* Al2Co2CuHfIr2 (P-4m2, no. 115), (001)-plane biaxial strain: -3%: DFT (r2SCAN) strain component in the direction normal to (001) 4.464 %
* Hf4S9SeSn (P3m1, no. 156), at p = 4 GPa: HSE06+D3 computed minimum vertical band gap 2.163 eV, hole conductivity effective mass (directional harmonic mean) 0.315 m0
* Au3KS2 (R-3m, no. 166): MACE-MPA-0 (machine-learned potential) bulk modulus K 47 GPa
* AlInN3Sc (P3m1, no. 156): hybrid DFT (HSE06) computed minimum vertical band gap 1.989 eV
* Cu2CdSiS4 (I-42m): DFT (PBEsol) average volume per atom 18.6 A^3/atom [measured: Cu2CdSiS4 (Pmn21): volume = 19.24 Å³/atom (diffraction)]
* Li2RhGa (F-43m), +1.2% biaxial strain in the (001) plane: MACE-MPA-0 (machine-learned potential) (remark: without LO-TO splitting) highest phonon wavenumber at q = 0 (without LO–TO splitting) 413 cm⁻¹
* Sb3Te4 (R-3m, no. 166): HSE06+D3(BJ) (remark: doubtful) mean density of states in a window of roughly ±0.2 eV centred on EF 0.393 states/eV per atom
* Cu2EuSi2 (I4/mmm, no. 139): PET-OMat-S (machine-learned potential) average volume per atom 16.7 A^3/atom
* AgCoSn2 (P-3m1, no. 164): DFT (r2SCAN) average volume per atom 19.6 A^3/atom
* GeLaMn2Si (I4mm, no. 107), non-spin-polarized: DFT (PBEsol) cell length a 4.019 Å, unit cell dimension c 10.29 Å, density ρ 6.984 g cm⁻³, mean nearest-neighbour (NN) spacing 2.483 Å
* C8H6BrN3O2 (P-1): rVV10 hole conductivity effective mass (directional harmonic mean) 2.308 m0
* AcAs2Li3 (P-3m1, no. 164): DFT (PBEsol) (remark: without LO-TO splitting) highest phonon wavenumber at q = 0 (without LO–TO splitting) 397 cm⁻¹